Calculated properties

## Pb₃WO₅BrCl (No. 63)
PBE results
hole eff. mass (directional harmonic avg.): 0.887 mₑ

## VSnO4 (Cmmm), +3.6% shear strain between [100] and [001]
AM05 results
D(E) averaged from about 0.2 eV below to about 0.2 eV above EF: 0.388 states/eV per atom
degree of spin polarisation around EF: 99.79 %
highest spin moment of any atom: 1.000 μ_B
strain energy Es: 5.853 meV/atom
τ: 4.651 GPa

## Co₃S₄ (No. 227), biaxial ε∥ = +2.25%, (001) plane
r²SCAN results
lowest q = 0 optical phonon frequency ν_opt (minus sign if imaginary): 150.0 cm^-1

## ordered MoS₀.₅Se₁.₅ (No. 164)
PBE+D3(BJ) results
atomic volume: 19 Å^3/atom

## PdNiP (P-62m)
PBE results
mass per unit volume: 8.494 g/cc
average nearest-neighbour interatomic distance: 2.344 Å
lattice parameter a: 6.025 Å
lattice constant c: 3.658 Å
mean distance d_avg of the 11 nearest atoms from the Pd site: 2.685 Å

## monoclinic ZrO2 (P21/c), at 7.5 GPa
PW91 results
atomic volume: 11 Å^3/atom
experiment: ZrO2 (P21/c) at ambient pressure: volume 11.70 Å³/atom (diffraction)

## Zr₂Ir₃Pt₃B₂ (No. 99)
PBE results
ΔEf: -0.6 eV atom⁻¹

## 24R-SiC (R3m), at 6 GPa
LDA results
computed Eg: 1.7 eV
experiment: SiC (24R, R3m) at ambient pressure: band gap 2.73 eV (indirect, exciton energy gap (exciton binding energy not added), low temperature, optical absorption and luminescence)

## InTe (No. 194)
LDA results
remark: without LO-TO splitting
ω_max(Γ): 208 cm^-1

## Nb₂VN₃ (No. 164), pressure: 3 GPa
PBEsol results
lattice parameter a: 3.017 Å
lattice constant c: 7.420 Å
mass per unit volume: 7.916 g/cc
average nearest-neighbour interatomic distance: 2.120 Å
shortest V–X distance (X in the first shell): 2.068 Å
longest V–neighbour distance in the first coordination sphere: 2.068 Å

## MoReS₃Se (No. 156), biaxial ε∥ = +3.6%, (0001) plane
PBE+D3(BJ) results
magnetic moment: 0.1 Bohr magnetons per atom

## AlB3N4 (Imm2), at 1 GPa
r²SCAN+rVV10 results
longest N–neighbour distance in the first coordination sphere: 1.564 Å
volumetric strain: -2.586 %

## Cd₂AsCl (No. 156)
PBEsol+D3(BJ) results
lowest q = 0 optical phonon frequency ν_opt (minus sign if imaginary): 24.02 cm^-1

## CaPd₂P₂ (No. 139)
AM05 results
lowest q = 0 optical phonon frequency ν_opt (minus sign if imaginary): 90.11 cm^-1

## TeSe₅ (No. 1), uniaxial [001] strain of -3%
PBEsol results
remark: without LO-TO splitting
ω_max(Γ): 208 cm^-1

## GeSi₄C₄Sn (No. 44), biaxial ε∥ = +2%, (001) plane
PBE results
computed Eg: 0.0 eV

## Ba₂SbTaO₆ (No. 123)
r²SCAN results
D(E) averaged from about 0.2 eV below to about 0.2 eV above EF: 0.106 states/eV per atom

## YGaAl₂N₄ (No. 156)
WC results
hole eff. mass (directional harmonic avg.): 0.853 mₑ

## ScAlN2 (P4/mmm)
PBE results
lattice parameter a: 3.063 Å
lattice constant c: 4.352 Å
mass per unit volume: 4.066 g/cc
average nearest-neighbour interatomic distance: 2.166 Å
shortest N–X distance (X in the first shell): 2.166 Å
longest N–neighbour distance in the first coordination sphere: 2.176 Å

## ScGa2AlN4 (P-42m)
MACE-MPA-0+D3(BJ) (machine-learned potential) results
second-order elastic constant C44: 118.8 GPa
ν (Hill average): 0.300
longitudinal sound velocity vl (polycrystalline): 7.620 km/s
polycrystalline transverse sound velocity: 4.070 km/s
Debye temperature from elastic constants: 594.3 K

## SrCaTi₂O₆ (No. 63), biaxial ε∥ = -2.25%, (010) plane
PBEsol results
atomic volume: 11 Å^3/atom

## NiCu2Be (P4/mmm)
r²SCAN results
computed Eg: 0.0 eV

## YGa₂N₃ (No. 63)
PBEsol results
remark: doubtful: it includes the strain energy of another functional's geometry
ΔEf: -0.6 eV atom⁻¹

## TiVO4 (Pmc21), +2% biaxial strain in the (001) plane
PBEsol results
D(E) averaged from about 0.4 eV below to about 0.4 eV above EF: 0.232 states/eV per atom
degree of spin polarisation around EF: 72.35 %
highest spin moment of any atom: 0.984 μ_B